DFT results

tetragonal Pd2Ta5 (I4/mmm) was studied in r²SCAN, where its mean density of states in a window of roughly ±0.2 eV centred on EF equals 0.792 states/eV per atom.

rhombohedral iron dichloride (R-3m) was studied in optB88-vdW, where its elastic tensor component C12 equals 24.55 GPa, its elastic tensor component C13 equals 15.55 GPa, its elastic tensor component C33 equals 36.77 GPa, its elastic tensor component C44 equals 8.65 GPa, its highest spin magnetic moment among all atomic sites equals 3.573 μ_B and its Hill-averaged Poisson ratio equals 0.291. Experiment gives it an ordered moment of 4.5 μB (for Fe, neutron diffraction).

Within MACE-MPA-0 (machine-learned potential), triclinic Pb2Ba7Li2P12O40 (P-1) is found to have a V/N of 15.2 Å3/atom. In the lab, Pb2Ba7Li2P12O40 (P-1) shows a volume of 14.33 Å³/atom (296 K, diffraction).

tetragonal Al4Ga2P3Sb3 (P-4m2) (under biaxial strain of -3.6% in the (001) plane) was studied in HSE12s, where its electron band mass equals 0.27 mₑ.

triclinic Zr3S2Te2Se2 (P1) (ordered, space group P1, 60% unlike pairs) was studied in r2SCAN+D3(BJ), where its energy relative to the P1 ordering with 67% unlike pairs equals 1.114 meV per atom.

orthorhombic Co4SiGe (Pmn21) was studied in PBEsol, where its V/N equals 10.7 Å3/atom.

Within rMGGAC, Ba2HfOS3 (Immm) is found to have a calculated electronic band gap of 2.28 eV.

Within MACE-MPA-0 (machine-learned potential), tetragonal niobium(IV) oxide (I41/amd) is found to have a V/N of 12.8 Å3/atom. In the lab, NbO2 (I41/a) shows a volume of 11.71 Å³/atom (diffraction).

EuAuBi (P63/mmc) was studied in PBEsol, where its V/N equals 26.6 Å3/atom.

monoclinic diantimony trioxide (P21/m) (under 6 GPa) was studied in LDA (VWN), where its calculated min. direct gap equals 2.450 eV. In the lab, Sb2O3 (orthorhombic, Pccn) at ambient pressure shows an optical gap of 3.3 eV.

Within vdW-DF-C09, monoclinic C2H12Ga2N2 (P21/c) (under 2 GPa) (remark: doubtful) is found to have a harmonic average of the effective mass of holes over crystal directions of 1.800 mₑ.

tetragonal InFe2Nb2 (P4/mbm) was studied in MACE-MPA-0 (machine-learned potential), where its elastic tensor component C44 equals 75.98 GPa, its Hill-averaged Poisson ratio equals 0.315, its speed of sound (longitudinal, polycrystalline) equals 5.009 km s⁻¹, its transverse wave speed cT in a polycrystalline solid equals 2.603 km s⁻¹ and its Debye temperature from elastic constants equals 347.9 K.

Within r²SCAN, monoclinic Al5Co2Ru3 (P2/m) is found to have a formation energy of -0.66 eV per atom.

Bi2Y2Te3S3 (Pm) was studied in r2SCAN+D3(BJ), where its formation energy equals -1.16 eV per atom.

orthorhombic SnGe5C2 (Pmm2) was studied in vdW-DF3-opt2, where its mean density of states in a window of roughly ±0.2 eV centred on EF equals 0.047 states/eV per atom.

Within PBEsol, Lu3Si5N9O (Pbcm) (remark: without LO-TO splitting) is found to have a highest-frequency Γ mode without LO–TO splitting of 1171 1/cm.

Within MACE-MPA-0 (machine-learned potential), orthorhombic SnIn3Co2Cu2 (Pmm2) is found to have a bulk elastic modulus of 78 GPa.

Within LDA, NbMo3Se7Te (P3m1) is found to have a mean density of states in a window of roughly ±0.4 eV centred on EF of 0.286 states/eV per atom.

Within SCAN, tetragonal Na2HI (P4/mmm) is found to have a V/N of 27.3 Å3/atom.

Within PBEsol, monoclinic Be3SeTe2 (Cc) is found to have a harmonic average of the effective mass of holes over crystal directions of 0.314 mₑ.

Within PET-OMat-S (machine-learned potential), hexagonal Pt5Lu (P6/mmm) is found to have an elastic tensor component C44 of 68.01 GPa, a Hill-averaged Poisson ratio of 0.333, a speed of sound (longitudinal, polycrystalline) of 3.992 km s⁻¹, a transverse wave speed cT in a polycrystalline solid of 1.996 km s⁻¹ and a Debye temperature from elastic constants of 253.6 K.

Within r²SCAN, RhCoRu2Ni2 (Cm) (at 4 GPa) is found to have a net magnetization of 0.76 μ_B/atom.

An atomically thin sheet of anhydrous magnesium chloride (biaxially strained in plane by -0.5%) was studied in PBEsol, where its calculated electronic band gap equals 6.07 eV.

Within PET-OMat-S (machine-learned potential), orthorhombic Al3CuPtCo (Cmmm) is found to have a bulk elastic modulus of 153 GPa.